{"compound": "Bi2O2Se", "space_group": "I4/mmm, tetragonal", "system": "biaxial ε_∥ = +1.2%, (110) plane", "method": "PET-OMAD-S (machine-learned potential)", "volume [Å³/atom]": 18.5, "observed": "unstrained Bi2O2Se (I4/mmm): volume = 18.49 Å³/atom (diffraction)"}
{"compound": "WMoS4", "space_group": "P-3m1", "method": "vdW-DF2", "volume [Å³/atom]": 20.0}
{"compound": "Au2S4W", "space_group": "P-42m, tetragonal", "system": "+3% axial strain in the [110] direction", "method": "PBE+D3(BJ)", "volume [Å³/atom]": 24.2}
{"compound": "ordered In0.5Ga0.25Al0.25Sb", "space_group": "Pm, monoclinic", "method": "PET-OMat-S (machine-learned potential)", "volume [Å³/atom]": 33.2}
{"compound": "KLaNb2O6", "space_group": "P4/mmm, tetragonal", "method": "MACE-MPA-0 (machine-learned potential)", "volume [Å³/atom]": 13.5}
{"compound": "ordered Ge0.75Sn0.25", "space_group": "P-6m2, hexagonal", "method": "LDA", "volume [Å³/atom]": 24.5}
{"compound": "CdLiSn", "space_group": "P63/mmc, hexagonal", "method": "PET-OMAD-S (machine-learned potential)", "volume [Å³/atom]": 21.8}
{"compound": "InNTi2 MAX phase", "method": "SevenNet-l3i5 (machine-learned potential)", "volume [Å³/atom]": 14.6}
{"compound": "Pt3Cd", "space_group": "Pm-3m", "method": "PET-OMAD-S (machine-learned potential)", "volume [Å³/atom]": 15.7}
{"compound": "Ga2Ge2O5", "space_group": "P-3m1, trigonal", "method": "rev-vdW-DF2", "volume [Å³/atom]": 11.9}
{"compound": "MgZn5O6", "space_group": "P3m1", "system": "-1.5% uniaxial strain along [1-100]", "method": "PET-MAD-S 1.6 (machine-learned potential)", "volume [Å³/atom]": 11.8}
{"compound": "beta-GaS", "space_group": "P63/mmc, hexagonal", "system": "biaxial ε_∥ = +1.5%, (0001) plane", "method": "PBE+D3", "volume [Å³/atom]": 22.6, "observed": "unstrained GaS (P63/mmc): volume = 21.57 Å³/atom (diffraction)"}
{"compound": "Ta2O5", "space_group": "Pmmn", "system": "-1% biaxial strain in the (100) plane", "method": "CHGNet 0.3.0+D3(BJ) (machine-learned potential)", "remark": "doubtful: the cell's symmetry or starting geometry may have kept it from a lower structure", "volume [Å³/atom]": 13.9, "observed": "unstrained Ta2O5 (Pmmm): volume = 12.73 Å³/atom (diffraction)"}
{"compound": "MoRu", "space_group": "P4/mmm, tetragonal", "method": "r2SCAN", "volume [Å³/atom]": 14.6}
{"compound": "FeSi-type RuSi", "space_group": "P213, cubic", "system": "biaxial ε_∥ = +3%, (001) plane", "method": "PET-MAD-S 1.6 (machine-learned potential)", "volume [Å³/atom]": 13.5}
{"compound": "InO7ScSi2", "space_group": "C2, monoclinic", "system": "+3% axial strain in the [010] direction", "method": "LDA", "volume [Å³/atom]": 11.6}
{"compound": "Ba2TiSnO6", "space_group": "P4/mmm", "system": "+1% uniaxial strain along [100]", "method": "PBEsol", "volume [Å³/atom]": 13.5}
{"compound": "ordered W0.5Mo0.5", "space_group": "Ama2, orthorhombic", "method": "PBE", "volume [Å³/atom]": 16.1}
{"compound": "HfN2Nb", "space_group": "P-6m2, hexagonal", "method": "rSCAN", "volume [Å³/atom]": 11.0}
{"compound": "ordered Zr0.8Hf0.2O2", "space_group": "R-3m, rhombohedral", "system": "biaxial ε_∥ = -1%, (0001) plane", "method": "PET-OMAD-S (machine-learned potential)", "volume [Å³/atom]": 10.7}
{"compound": "ordered K0.5Na0.5GaO2", "space_group": "P-1, triclinic", "method": "PBEsol", "volume [Å³/atom]": 11.4}
{"compound": "GeMoO6Pb", "space_group": "P312, trigonal", "method": "PBE", "volume [Å³/atom]": 13.9}
{"compound": "Co6TaW", "space_group": "P-6m2, hexagonal", "method": "EAM (force field)", "volume [Å³/atom]": 12.2}
{"compound": "O6SrTi2Zr", "space_group": "P4/mmm, tetragonal", "system": "4 GPa", "method": "PBE", "volume [Å³/atom]": 11.6}
{"compound": "Al", "method": "PBEsol", "volume [Å³/atom]": 16.0, "observed": "volume = 16.60 Å³/atom (diffraction)"}
{"compound": "Ca3O9SnTi2", "space_group": "P4/mmm, tetragonal", "method": "MACE-MPA-0 (machine-learned potential)", "volume [Å³/atom]": 12.3}
{"compound": "wurtzite CdS", "method": "PBE", "volume [Å³/atom]": 26.1, "observed": "volume = 25.12 Å³/atom (diffraction)"}
{"compound": "β-Ti3Au", "space_group": "Pm-3n", "system": "+2% biaxial strain in the (001) plane", "method": "PET-MAD-S 1.6 (machine-learned potential)", "volume [Å³/atom]": 17.0, "observed": "unstrained Ti3Au (Pm-3n): volume = 16.54 Å³/atom (diffraction)"}
{"compound": "Co2MgO4", "space_group": "Pmmn, orthorhombic", "method": "r2SCAN", "volume [Å³/atom]": 9.5}
{"compound": "AlGaO4Zn", "space_group": "R3m, rhombohedral", "method": "PET-MAD-S 1.6 (machine-learned potential)", "volume [Å³/atom]": 10.3}
{"compound": "SnSi7", "space_group": "P3m1", "system": "+3.6% uniaxial strain along [0001]", "method": "PBEsol", "volume [Å³/atom]": 22.1}
{"compound": "CdZnO2", "space_group": "Cm", "system": "+0.5% uniaxial strain along [010]", "method": "PBE", "volume [Å³/atom]": 14.4}